Computed values

1. lead palladium oxide (PbPdO₂) [Imma], neutral oxygen vacancy defect, 32-atom cell: HSE06 (remark: doubtful: the average over energy may be far from the value at the Fermi level itself, and can even change the other way) density of states within about 0.4 eV of the Fermi level 0.008 states/eV per atom
2. Cu₂ZnSiSSe₃ [Cm]: HSE06 shortest distance between two atoms 2.161 Å
3. intermetallic MoCo₃Al₂ [P4/mmm]: PBEsol density of states within about 0.4 eV of the Fermi level 0.580 states/eV per atom
4. intermetallic Co₂AuCuSn₄ [P3̄m1]: SevenNet-0 (machine-learned potential) (remark: without LO-TO splitting) highest zone-center phonon 208 cm⁻¹
5. CaCo2P2, (100) film, about 8 Å thick (on the ordered crystal's own axes): mBEEF density of states within about 0.2 eV of the Fermi level 0.753 states/eV per atom
6. intermetallic HfCo₂Ga₅ [I4/mmm], (1 0 0) surface plane, 7.8 Å film: PBEsol surface energy 1.75 J/m²
7. CsCl-type RhIn [Pm3̄m], nickel substitutional on rhodium, 25% Ni: WC density of states within about 0.4 eV of the Fermi level 0.569 states/eV per atom
8. melilite-type Be₂Y₂SiO₇, neutral native yttrium interstitial, 48-atom cell, from the pure elements: rVV10 (remark: doubtful: it includes the strain energy of another functional's geometry) formation energy 8.63 eV
9. intermetallic MnCoAl₁₂ [Amm2], neutral aluminum vacancy defect (next to 10 Al and 1 Mn), 42-atom cell, from the pure elements: r²SCAN formation energy 0.51 eV
10. LaNiO₆I [P312]: HSE06 calculated band gap 4.14 eV
11. aluminum indium oxide (Al₃InO₄) [Amm2]: SG4 hole mass (harmonic mean over directions) 0.947 m_e, highest zone-centre vibration of the computed cell 700.7 cm⁻¹
12. cubic CsCdCl₃: PBEsol volume 28.1 Å³ per atom; vs experiment: volume = 28.12 Å³/atom (diffraction)
13. Cs₂HfBr₄ClI [I4mm]: LDA (remark: doubtful: it includes the strain energy of another functional's geometry) energy of mixing from Cs2HfBr5I and Cs2HfCl5I in the I4mm structure 2.604 meV/atom
14. magnesium iridium phosphide (MgIrP) [Pnma]: r²SCAN formation energy -0.69 eV per atom
15. intermetallic ZrPd₂Cu [Pmmn], (1 0 0) surface plane, 9.1 Å film: HSE06 (remark: doubtful: it includes the strain energy of another functional's geometry) surface energy 1.62 J/m²
16. α-TeO₂, copper substitutional on tellurium, 1 in 16: r2SCAN+rVV10 net spin moment of the cell 0.980 μB, largest spin moment on one atom 0.155 μB
17. intermetallic YCu₂Zn₃ [P6/mmm]: vdW-DF2 density of states within about 0.4 eV of the Fermi level 0.458 states/eV per atom
18. intermetallic Pt₂Au₃Ag₂ [C2/m]: HSE06 density of states within about 0.2 eV of the Fermi level 0.302 states/eV per atom
19. ScIrRh6 [Fm-3m], Zr substituting for Sc, 1 in 4: r²SCAN lattice constant a 7.695 Å, mean distance from the doped site to its 12 nearest neighbours 2.728 Å, change in volume per atom 0.448 %
20. lithium hafnium chloride (Li₂HfCl₆), sulfur substitutional on chlorine in a sheet, 1 in 24: HSE06 substitution energy 3.01 eV
21. In2S3 [Cm], sheet, 3 layers: r2SCAN+D3(BJ) (remark: doubtful) hole mass (harmonic mean over directions) 2.744 m_e
22. YFeAl4 [Pmma], (001) surface, 20.0 Å film: r²SCAN mean distance to the nearest neighbour 2.512 Å, distance between the film's outermost nuclei 18.22 Å, shortest distance between two atoms 2.293 Å
23. Ti₂Mn₂IrCoGe₂ [P4̄m2], iron substitutional on cobalt, 1 in 4: BEEF-vdW (remark: doubtful: it includes the strain energy of another functional's geometry) substitution energy 0.08 eV
24. purple plague (AuAl2) [Fm-3m], Pt substituting for Al, 1 in 16: PET-OMat-S (machine-learned potential) substitution energy 0.58 eV
25. Cd4HgS3Se2 [Imm2], (100) surface, 8.4 Å film: HSEsol electron affinity 4.26 eV
26. BaPtZn3 [I4mm], (100) surface, 4.4 Å film: HSEsol+SOC (remark: doubtful: it includes the strain energy of another functional's geometry) surface energy 0.76 J/m²
27. intermetallic Rh₂ZnSn₄ [R3̄m], neutral native tin interstitial, 28-atom cell: PBEsol density of states within about 0.4 eV of the Fermi level 0.392 states/eV per atom
28. intermetallic ZrCu₂In [Fm3̄m]: vdW-DF-cx (remark: doubtful: it includes the strain energy of another functional's geometry) formation energy -0.24 eV per atom
29. intermetallic RhPt₃Pd₃ [R3̄], (0001) surface plane, 9.0 Å film: HSE06 density of states within about 0.2 eV of the Fermi level 1.290 states/eV per atom
30. intermetallic Ti₃W₃Al₂ [R32], (101̄0) surface plane, 4.1 Å film: r²SCAN surface energy 2.28 J/m²
31. intermetallic Nb₂VAu₂ [I4/mmm], (0 0 1) surface plane, 15.2 Å film: mBEEF surface energy 1.42 J/m²
32. scandium indium aluminum nitride (Sc₂InAl₂N₅) [Imm2], (0 1 0) surface plane, 8.8 Å film: optPBE-vdW (remark: doubtful: it includes the strain energy of another functional's geometry) surface energy 1.03 J/m²